- MnO6Ta2 [P42/mnm]: a Pourbaix diagram (r2SCAN+rVV10, with tabulated energies of ions and oxides) maximum percentage of non-O, non-H atoms lost to dissolution or gas evolution at pH 0 from 1.23 to 1.8 V 33 %, volume of oxygen-bearing solid products relative to the original volume at the maximum Pourbaix decomposition energy (pH 0, 1.23 to 1.8 V) 0.8, worst-case Pourbaix instability (pH = 0, E = 1.23 to 1.8 V) 0.25 eV per atom
- Sr2GaNbO6 [I4/m]: GW (G0W0@r2SCAN) computed band-gap energy 5.42 eV; vs expt.: band gap = 3.8 eV (powder, diffuse reflectance)